According to PBEsol, Sn2OF5 (C2/m) has a calculated band gap of 1.87 eV.
At the PBE+U level, orthorhombic Fe8Zn3CrO16 (C222) shows a lattice constant a of 8.450 Å, a lattice constant b of 8.616 Å and a lattice constant c of 8.618 Å.
At the PET-MAD-S 1.6 (machine-learned potential) level, tetragonal SnSeN2S (I-4m2) (uniaxial [110] strain of +2%, laterally clamped) shows an energy relative to the unstrained cell of 3.320 meV/atom and a uniaxial stress, positive in tension of 3.515 GPa.
At the PET-OMAD-S (machine-learned potential) level, hexagonal HfCdRb2Se4 (P-6m2) (ε_biax = +1.5% in the (0001) plane) shows a volume of 33.4 Å³/atom.
According to PET-OMat-S (machine-learned potential), hexagonal AgLi2 (P6/mmm) has a bulk modulus of 33 GPa.
At the PBE level, a sheet of Nb3S4Se2 shows a density of states within about 0.2 eV of the Fermi level of 0.790 states/eV per atom.
At the PBEsol level, monoclinic AlYSc2N4 (Cm) shows a volume of 11.4 Å³/atom.
According to MACE-MPA-0 (machine-learned potential), orthorhombic TiWO4 (Pmn2_1) (under 2 GPa) (remark: doubtful: it relaxed to a cell whose proportions differ from the given one's by over 8%) has a volume of 11.5 Å³/atom.
At the PBEsol level, orthorhombic MoRe2O9 (Cmmm) (under 9 GPa) shows a volume of 14.1 Å³/atom.
According to r2SCAN, cubic BaFeO3 (Pm-3m) (spins ferromagnetic) has a volume of 12.2 Å³/atom. In the lab, BaFeO3 (R3m) shows a volume of 13.08 Å³/atom (293 K, diffraction).
At the HSE06@PBE level, rhombohedral ZnCdS2 (R3m) shows a calculated band gap of 2.31 eV.
At the LDA level, trigonal Ge2S2SeTe (P3m1) (remark: doubtful: it includes the strain energy of another functional's geometry) shows an energy of formation of -0.25 eV/atom.